With HSE06@PBE, we obtain for a neutral S vacancy (site 6 of 7) in Mg8S7Se (P3m1) (48-atom cell) a computed largest energy gap near the Fermi level of 2.685 eV and a computed energy gap between occupied and unoccupied states of 2.685 eV. Calculations on Zn_Ga (site 1 of 2) in BiGa₂Se₄ (P4/nnc) (1 out of 8) with DFT-LDA yield a computed largest energy gap near the Fermi level of 1.613 eV and a computed energy gap between occupied and unoccupied states of 0.000 eV. With HSE06@PBE, we obtain for neutral As_P in AsB₁₂P (R3m) (56-atom host supercell) a computed largest energy gap near the Fermi level of 3.312 eV and a computed energy gap between occupied and unoccupied states of 3.312 eV. Calculations on N_O (site 3 of 5) in coesite (silica) (C2/c) (1 out of 16) with PBE0@PBE yield a computed largest energy gap near the Fermi level of 3.862 eV, a computed energy gap between occupied and unoccupied states of 3.280 eV, a total spin moment per cell of 1 Bohr magnetons and a maximum atom-resolved spin moment of 0.296 Bohr magnetons. Measurements on undoped SiO2 (phase not stated) find a band gap of 9.0 eV (300 K). Calculations on Ga substituting for Si (site 1 of 2) in HfZrSi2O8 (I-4) (1 in 4) with DFT (PBE) (remark: doubtful) yield a computed largest energy gap near the Fermi level of 4.298 eV. Calculations on zirconium germanate (Pmn2₁) with r2SCAN meta-GGA yield a computed largest energy gap near the Fermi level of 2.601 eV and a computed energy gap between occupied and unoccupied states of 2.601 eV. Calculations on P_O (3-fold site) in ordered Sn₀.₅Si₀.₅O₂ (Cmmm) (1 out of 16) with HSE06@PBE yield a computed largest energy gap near the Fermi level of 1.756 eV, a computed energy gap between occupied and unoccupied states of 1.756 eV, a total spin moment per cell of 1 Bohr magnetons and a maximum atom-resolved spin moment of 0.291 Bohr magnetons. Calculations on neutral Se_Hg in ordered Mg₀.₇₅Hg₀.₂₅S₀.₅Se₀.₅ (Pmm2) (32-atom host supercell) with HSE06@PBE yield a computed largest energy gap near the Fermi level of 2.136 eV and a computed energy gap between occupied and unoccupied states of 2.136 eV. Calculations on Cd₆SSe₅ (R3) with r2SCAN meta-GGA yield a computed largest energy gap near the Fermi level of 1.167 eV and a computed energy gap between occupied and unoccupied states of 1.167 eV. With DFT (PBE), we obtain for AlAs₆Ga₅ (P1) a computed largest energy gap near the Fermi level of 0.563 eV and a computed energy gap between occupied and unoccupied states of 0.563 eV. With r2SCAN meta-GGA, we obtain for As substituting for Si in Ge4Si (C2/m) (16.7% As) a computed largest energy gap near the Fermi level of 0.484 eV and a computed energy gap between occupied and unoccupied states of 0.000 eV. Measurements on undoped Ge0.8Si0.2 (diamond, random alloy, Fd-3m) find a band gap of 0.85 eV (300 K). With DFT-LDA, we obtain for neutral V_Zn (next to 3 Se and 1 Te) in ordered ZnSe₀.₅Te₀.₅ (P3m1) (36-atom host supercell) a computed largest energy gap near the Fermi level of 0.604 eV and a computed energy gap between occupied and unoccupied states of 0.000 eV. When undoped ZnSe0.5Te0.5 (alloy, F-43m) is measured, the band gap is 2.12 eV. Calculations on rubidium tetrafluoromanganate(II) (Fmmm) with WC yield a computed largest energy gap near the Fermi level of 2.141 eV and a computed energy gap between occupied and unoccupied states of 2.141 eV. With DFT (PBE), we obtain for ordered Ge₀.₂₅Si₀.₇₅ (P2/m) a computed largest energy gap near the Fermi level of 0.235 eV and a computed energy gap between occupied and unoccupied states of 0.235 eV. Calculations on Cd₃S₅SeZn₃ (P3m1) with DFT (PBEsol) yield a computed largest energy gap near the Fermi level of 1.127 eV and a computed energy gap between occupied and unoccupied states of 1.127 eV. Calculations on a neutral Mg-on-Al antisite in Mg2AlN2I (I-4m2) (30-atom cell) with r2SCAN meta-GGA yield a computed largest energy gap near the Fermi level of 2.802 eV and a computed energy gap between occupied and unoccupied states of 0.000 eV. With r2SCAN meta-GGA, we obtain for neutral V_Ga (next to 4 P) in AsGa₃P₂ (I-4m2) (30-atom host supercell) (remark: doubtful: the moment doesn't fit the electron count, so bands are partly filled on this k-mesh) a computed largest energy gap near the Fermi level of 1.474 eV and a computed energy gap between occupied and unoccupied states of 0.000 eV. Calculations on Mn_Cd in sphalerite-type cadmium telluride (1 out of 16) with PBE0 yield a computed largest energy gap near the Fermi level of 2.358 eV, a computed energy gap between occupied and unoccupied states of 2.358 eV, a total spin moment per cell of 5 Bohr magnetons and a maximum atom-resolved spin moment of 4.409 Bohr magnetons. Experimentally, undoped CdTe (zincblende, F-43m) has a band gap of 1.43 eV (298 K). Calculations on Pb substituting for Ga in Ga2S2Te (I41md) (1 in 12) with PBE0 (remark: doubtful) yield a computed largest energy gap near the Fermi level of 1.379 eV. With PBE+D3, we obtain for neutral V_O (next to 1 Ga) in IGZO (R3m) (+0.8% biaxial strain in the (0001) plane of the ordered structure, 28-atom supercell) a computed largest energy gap near the Fermi level of 0.373 eV and a computed energy gap between occupied and unoccupied states of 0.288 eV. As measured, undoped InGaZnO4 (R-3m) has a band gap of 3.27 eV (powder, optical gap). With HSE06@PBE, we obtain for As_P in lithium hexafluorophosphate (R-3) (1 out of 4) a computed largest energy gap near the Fermi level of 8.571 eV and a computed energy gap between occupied and unoccupied states of 8.571 eV. With DFT (PBE), we obtain for S_Cl in a sheet of ordered VCl₁.₅Br₁.₅ (8.33% S doping) (remark: doubtful: the cells may differ in a second way, such as a distortion that only some of them made, so their differences needn't come from the stated change) a computed largest energy gap near the Fermi level of 0.522 eV and a computed energy gap between occupied and unoccupied states of 0.000 eV. Calculations on P_S in ordered Li₂S₀.₅Se₀.₅ (R-3m) (1 out of 4) with DFT (PBEsol) yield a computed largest energy gap near the Fermi level of 2.092 eV and a computed energy gap between occupied and unoccupied states of 0.000 eV. Calculations on C_N (next to 6 Al) in ordered Al₀.₇₅Ga₀.₂₅N (Pm-3m) (1 out of 16) with r2SCAN meta-GGA yield a computed largest energy gap near the Fermi level of 2.078 eV and a computed energy gap between occupied and unoccupied states of 0.000 eV. As measured, Al0.75Ga0.25N (alloy, wurtzite, P63mc) has a band gap of 5.25 eV (film, 300 K, deep-UV photoluminescence).